{"compound": "Na2CuCrF7", "space_group": "Pnma", "method": "r2SCAN+U", "mean atomic volume [Å³/atom]": 12.4}
{"compound": "PuBr3F", "space_group": "P1", "method": "r2SCAN+rVV10", "mean atomic volume [Å³/atom]": 30.8}
{"compound": "Ba2ZnIn4Ge3", "space_group": "P-4m2", "method": "DFT-r2SCAN", "mean atomic volume [Å³/atom]": 26.7}
{"compound": "AgGa8Al5", "space_group": "I-4", "method": "DFT-r2SCAN", "mean atomic volume [Å³/atom]": 18.3}
{"compound": "CsCaInSe3", "space_group": "Cmcm", "method": "r2SCAN+rVV10", "mean atomic volume [Å³/atom]": 32.5}
{"compound": "Y2GeSe", "space_group": "I41/amd", "method": "r2SCAN+rVV10", "mean atomic volume [Å³/atom]": 24.6}
{"compound": "BaIr2B2", "space_group": "Fddd", "method": "DFT-r2SCAN", "mean atomic volume [Å³/atom]": 16.1}
{"compound": "Na3MnBr6", "space_group": "C2/c", "method": "r2SCAN+U+rVV10", "mean atomic volume [Å³/atom]": 28.3}
{"compound": "LiAgGa2Se4", "space_group": "I-4", "method": "DFT-r2SCAN", "mean atomic volume [Å³/atom]": 24.1}
{"compound": "RbTl2SF", "space_group": "P21/m", "method": "r2SCAN+rVV10", "mean atomic volume [Å³/atom]": 27.5}
{"compound": "ScAgSn", "space_group": "F-43m", "method": "DFT-r2SCAN", "mean atomic volume [Å³/atom]": 22.7, "measured": "ScAgSn (P-62m): volume 20.94 Å³/atom (293 K, diffraction)"}
{"compound": "ScAg8Zn4", "space_group": "I4/mmm", "method": "DFT-r2SCAN", "mean atomic volume [Å³/atom]": 16.9}
{"compound": "TlBe2PuF8", "space_group": "R-3", "method": "DFT-r2SCAN", "mean atomic volume [Å³/atom]": 15.0}
{"compound": "MgPt2In3", "space_group": "Pmc21", "method": "DFT-r2SCAN", "mean atomic volume [Å³/atom]": 19.9}
{"compound": "BaMg5", "space_group": "P6/mmm", "method": "DFT-r2SCAN", "mean atomic volume [Å³/atom]": 29.2}
{"compound": "Mn2RhN", "space_group": "R-3m", "method": "DFT-r2SCAN", "mean atomic volume [Å³/atom]": 11.6}
{"compound": "NaZnVF6", "space_group": "P-31c", "method": "r2SCAN+U", "mean atomic volume [Å³/atom]": 12.7}
{"compound": "Sr2GaGeAs", "space_group": "P21/m", "method": "r2SCAN+rVV10", "mean atomic volume [Å³/atom]": 29.0}
{"compound": "MgTi2", "space_group": "I4/mmm", "method": "DFT-r2SCAN", "mean atomic volume [Å³/atom]": 18.8}
{"compound": "WMo8", "space_group": "I4/mmm", "method": "DFT-r2SCAN", "mean atomic volume [Å³/atom]": 15.7}
{"compound": "FeTiO3", "space_group": "P1", "method": "r2SCAN+U", "mean atomic volume [Å³/atom]": 10.6, "measured": "FeTiO3 (R-3): volume 10.53 Å³/atom (diffraction)"}
{"compound": "Ca3Ge5", "space_group": "P-62m", "method": "DFT-r2SCAN", "mean atomic volume [Å³/atom]": 23.5}
{"compound": "MgAgAu", "space_group": "Imm2", "method": "DFT-r2SCAN", "mean atomic volume [Å³/atom]": 17.6}
{"compound": "K2MoI4Cl2", "space_group": "C2/m", "method": "r2SCAN+U+rVV10", "mean atomic volume [Å³/atom]": 34.4}
{"compound": "SrAgZn", "space_group": "P-6m2", "method": "DFT-r2SCAN", "mean atomic volume [Å³/atom]": 25.9}
{"compound": "AcRhTcO6", "space_group": "P312", "method": "DFT-r2SCAN", "mean atomic volume [Å³/atom]": 13.9}
{"compound": "C13H12N4O", "space_group": "P-1", "method": "r2SCAN+rVV10", "mean atomic volume [Å³/atom]": 9.3}
{"compound": "RbYF4", "space_group": "Cmcm", "method": "DFT-r2SCAN", "mean atomic volume [Å³/atom]": 20.3}
{"compound": "LaNiAuSi2", "space_group": "I-4m2", "method": "DFT-r2SCAN", "mean atomic volume [Å³/atom]": 17.9}
{"compound": "Na2BiSbO4", "space_group": "C2", "method": "DFT-r2SCAN", "mean atomic volume [Å³/atom]": 15.4}
{"compound": "GaTiV2O6", "space_group": "R3", "method": "r2SCAN+U", "mean atomic volume [Å³/atom]": 10.2}
{"compound": "RbTlHg2Cl8", "space_group": "P-1", "method": "r2SCAN+rVV10", "mean atomic volume [Å³/atom]": 28.9}